Calculated properties

Ag2Pd6Ge (#189), neutral germanium-on-silver antisite, 27-atom supercell, referenced to the pure elements; PET-OMat-S (machine-learned potential); formation enthalpy: -1.4 eV
SrIn2I4 (C2/m), (100) surface, 6.1 Å film; HSE06; surface energy γ: 0.0 J/m^2
Al3InPAs3 (#156), selenium-on-phosphorus substitution (next to 3 Al and 1 In), 1/6 substitution; r2SCAN; a-axis lattice constant: 4.065 Å; lattice constant c: 26.64 Å; average bond length at the dopant site (4 nearest neighbors): 2.636 Å; relative change in volume per atom: 1.103 %
NaK7O4 (#44); PBE0 (remark: doubtful: it includes the strain energy of another functional's geometry); E_mix (ref. K2O and Na2O, both P42/mnm): 12.61 meV atom⁻¹
Cs3SnPSe7 (P-1); PBEsol; a-axis lattice constant: 7.421 Å; b-axis length: 9.865 Å; lattice constant c: 12.19 Å
LaZrAs (P4/nmm), (100) surface, 10.4 Å film; HSE06; theoretical electronic band gap: 0.0 eV
RuTi2 (#63); BEEF-vdW (remark: doubtful: it includes the strain energy of another functional's geometry); formation energy per atom: -0.5 eV atom⁻¹
Mo3BaTe3, thin (0001)-oriented layer, thickness of about 11 Å, with substitution of the outermost Ba by Ca; HISS; theoretical electronic band gap: 0.0 eV
TaMo (C2/m), (100) surface, 11.9 Å film; r2SCAN+SOC; electron work function: 3.9 eV
BiLuO4(010) slab (#15), 16.4 Å thick layer; r2SCAN; EA: 6.3 eV
BiRhCa (#62); rev-vdW-DF2 (remark: doubtful: it includes the strain energy of another functional's geometry); formation energy per atom: -0.3 eV atom⁻¹
Al3InP4(010) slab (#8), 5.9 Å thick layer; HSE06; E_vac − E_VBM: 6.2 eV
Sc4AsTe3Se (Cm); PBEsol; volume per atom: 25 Å³ per atom
TaZr2Hf3N6 (#156); r2SCAN; a-axis lattice constant: 3.122 Å; lattice constant c: 16.43 Å
Zn4CdS2Te3(11-20) slab (#160), 4.2 Å thick layer; HISS+SOC (remark: doubtful: it includes the strain energy of another functional's geometry); surface energy γ: 0.2 J/m^2
CuScSr2O6 (#225); PBEsol+DMFT; largest local d moment surviving at long times in the paramagnet: 0.013 μB; maximum instantaneous local moment of a d shell: 0.973 μB
GaZnMg6 (#38), cadmium-on-gallium substitution, 1/8 substitution; r2SCAN+D3(BJ)+SOC; DOS within ~0.4 eV of EF: 0.343 states/eV per atom
InIr2Sr2Si (#99), neutral strontium vacancy defect (9-fold site), 24-atom supercell, referenced to the pure elements; PET-OMAD-S (machine-learned potential); formation enthalpy: 1.6 eV
Sn2GeSi (#6); r2SCAN; a-axis lattice constant: 7.035 Å; b-axis length: 4.251 Å; lattice constant c: 7.449 Å; crystal density: 5.042 g cm⁻³; mean nearest-neighbour (NN) spacing: 2.563 Å; lattice parameter β (conventional cell): 90.13 °
ScNbCo2 (P4/mmm); LDA; DOS within ~0.2 eV of EF: 1.213 states/eV per atom; average Fermi velocity: 2.813 10⁵ m/s; largest local spin magnetic moment μ_spin: 0.000 μB
AlWO4 (#47); LDA; DOS within ~0.4 eV of EF: 0.208 states/eV per atom
ZnCuSrGe2(100) slab (#129), 4.3 Å thick layer; PBEsol; surface energy γ: 0.9 J/m^2
Ga3MnY2(10-10) slab (#194), 4.8 Å thick layer; HSE06; theoretical electronic band gap: 0.0 eV
Bi2LaBa7Se4 (#1), dopant pair: middle; r2SCAN+SOC; DOS within ~0.4 eV of EF: 0.692 states/eV per atom
Fe5Ge3 (#229); r2SCAN; net spin moment: 1.4 Bohr magnetons per atom; vs expt.: Fe5Ge3 (B8_2, P63/mmc): saturation moment per atom 1 μB (0 K)
Nb2TaCN2 (#156), boron-on-carbon substitution (site 1 of 2), 1/8 substitution; PBEsol; energy of substitution: 0.7 eV
TiHoGe (#129); r2SCAN (remark: doubtful); formation energy per atom: -0.9 eV atom⁻¹
In3Au8La3 (#12); r2SCAN+SOC; DOS within ~0.4 eV of EF: 0.499 states/eV per atom
Ag2Cu3Al2 (C2/m), (001) surface, 6.9 Å film; r2SCAN; surface energy γ: 1.1 J/m^2
beta-InSe (P63/mmc), sheet, 1 layer; HSE06@PBE; theoretical Eg (direct): 2.365 eV; vs expt.: InSe (P63/mmc): band gap 1.34 eV (as the energy of the lowest free exciton, at 17 K, by optical absorption, on a single crystal)
Al5Ni2Rh2Ir (#123); PET-OMat-S (machine-learned potential) (remark: without LO-TO splitting); top zone-centre optical mode: 400 cm-1
Ag2NaCl3 (#139); DD-RSH-CAM; theoretical widest gap in the density of states around EF: 4.479 eV; theoretical energy gap between occupied and unoccupied states: 4.479 eV